Simulation summary

tetragonal LaOBiSe2 in P4/nmm
functional: PBE+D3(BJ)
remark: doubtful
average electronic part of the relative permittivity: 17.64
long-wavelength index of refraction (isotropic average): 4.200

orthorhombic NiCo3Fe4 in Cmmm
functional: GGA-PBEsol
atomic volume: 11.0 Å³/atom

tetragonal BiNaSSe in I4_1md, biaxial ε_∥ = -0.5%, (110) plane
functional: GGA-PBEsol
computed min. direct gap: 0.768 eV

SnPtSe4 in P-3m1
functional: rVV10
atomic volume: 24.2 Å³/atom

2H-gallium arsenide, +1.5% strain applied along the [0001] axis
functional: PW91
atomic volume: 24.0 Å³/atom
measured: unstrained GaAs (F-43m): volume 22.59 Å³/atom (diffraction)

CdI2-type titanium ditelluride, under an applied pressure of 4 GPa
functional: PBE+D3(BJ)
remark: doubtful
ρ_0λ along c: 39.90 10⁻¹⁶ Ω m²

BaAlSn in P-6m2, on the lattice of BaAlGe
functional: GGA-PBEsol
lowest optical-branch frequency at the BZ center (negative for an imaginary mode): -69.27 1/cm

Fe2Ni in P-3m1
functional: LDA
net magnetic moment μ: 0.00 Bohr magnetons per atom